tetragonal Au6 Mg1 Pd1 (I4/mmm) by PET-OMat-S (machine-learned potential) (remark: without LO-TO splitting) => top optical phonon 233 cm⁻¹
monoclinic O3 S1 (P21/c) by r²SCAN+D3(BJ) => mean electron mass 0.79 electron masses
monoclinic Cl8 Hg2 Pd1 Rb2 (C2/m) by r2SCAN (remark: doubtful) => hole mass (harmonic mean over directions) 4.519 m_e
beta-BaCu2S2, -1.5% uniaxial deformation along [110] by PBEsol => volume 18.4 Å³ per atom [expt.: unstrained BaCu2S2 (Pnma): volume 19.67 Å³/atom (diffraction)]